{"formula": "Cu2InGaS4", "sg": "I-4", "xc": "r2SCAN", "average volume per atom [Å^3/atom]": 19.9}
{"formula": "Pb2CdI6", "sg": "P-31m", "xc": "HSE06+D3", "average volume per atom [Å^3/atom]": 38.5}
{"formula": "Sr2RhHfO6 (strontium rhodium hafnium oxide)", "sg": "C2/m, No. 12", "xc": "r2SCAN", "average volume per atom [Å^3/atom]": 12.8}
{"formula": "HfTa2C (hafnium tantalum carbide)", "sg": "Cmmm, No. 65", "xc": "r2SCAN", "average volume per atom [Å^3/atom]": 16.0}
{"formula": "MgTi3Ni4", "sg": "R-3m", "xc": "OFR2", "average volume per atom [Å^3/atom]": 13.3}
{"formula": "Nd5Th3P8 (neodymium thorium phosphide)", "sg": "R-3m, No. 166", "xc": "r2SCAN+rVV10", "average volume per atom [Å^3/atom]": 25.4}
{"formula": "ordered Cd0.5Zn0.5Te", "sg": "I-42d, No. 122", "xc": "HSE06", "average volume per atom [Å^3/atom]": 32.0}
{"formula": "Ru3ZnSi2 (ruthenium zinc silicide)", "sg": "P-3m1, No. 164", "xc": "r2SCAN", "average volume per atom [Å^3/atom]": 12.6}
{"formula": "Tm3NiRhIn4 intermetallic", "sg": "P-6, No. 174", "xc": "r2SCAN+rVV10", "average volume per atom [Å^3/atom]": 21.0}
{"formula": "CrTiO4 (chromium titanium oxide)", "sg": "P21/c, No. 14", "xc": "r2SCAN+U", "average volume per atom [Å^3/atom]": 10.0}
{"formula": "ZnTe (zinc telluride)", "sg": "F-43m, No. 216", "xc": "r2SCAN+rVV10", "average volume per atom [Å^3/atom]": 28.2, "measured": "volume 28.22 Å³/atom (diffraction)"}
{"formula": "BiScTeO6", "sg": "P-31c, No. 163", "xc": "r2SCAN+rVV10", "average volume per atom [Å^3/atom]": 13.4}
{"formula": "Li2MgSi (lithium magnesium silicide)", "sg": "P-43m, No. 215", "xc": "HSE06", "average volume per atom [Å^3/atom]": 15.9}
{"formula": "Y2Au2In intermetallic", "sg": "P4/mbm, No. 127", "xc": "r2SCAN", "average volume per atom [Å^3/atom]": 23.4}
{"formula": "Na2Sc(CO3)(PO4)", "sg": "P21/m, No. 11", "xc": "PBE0", "average volume per atom [Å^3/atom]": 13.4}
{"formula": "Zn2SnO4 (zinc tin oxide)", "sg": "Pnma, No. 62", "xc": "HSE06", "average volume per atom [Å^3/atom]": 14.8}
{"formula": "HfNbP (hafnium niobium phosphide)", "sg": "P-62m, No. 189", "xc": "r2SCAN", "average volume per atom [Å^3/atom]": 16.7}
{"formula": "LiBa2Ag3Bi4 intermetallic", "sg": "P-4m2, No. 115", "xc": "PBEsol", "average volume per atom [Å^3/atom]": 28.1}
{"formula": "Sr2AuN (strontium gold nitride)", "sg": "Cmcm, No. 63", "xc": "r2SCAN", "average volume per atom [Å^3/atom]": 23.5, "measured": "volume 23.61 Å³/atom (diffraction)"}
{"formula": "Ca4TiN4 (calcium titanium nitride)", "sg": "P-1, No. 2", "xc": "HSE06+D3", "average volume per atom [Å^3/atom]": 15.0, "measured": "volume 15.77 Å³/atom (diffraction)"}
{"formula": "YZr", "sg": "Pbcm", "xc": "PBEsol", "average volume per atom [Å^3/atom]": 26.8}
{"formula": "LaCuO3", "sg": "R-3c", "xc": "r2SCAN", "average volume per atom [Å^3/atom]": 11.5, "measured": "volume 11.54 Å³/atom (diffraction)"}
{"formula": "MgZnTi2O6 (magnesium zinc titanium oxide)", "sg": "R3, No. 146", "xc": "r2SCAN", "average volume per atom [Å^3/atom]": 10.3}
{"formula": "Ti5VC6", "sg": "C2/m", "xc": "r2SCAN", "average volume per atom [Å^3/atom]": 9.9}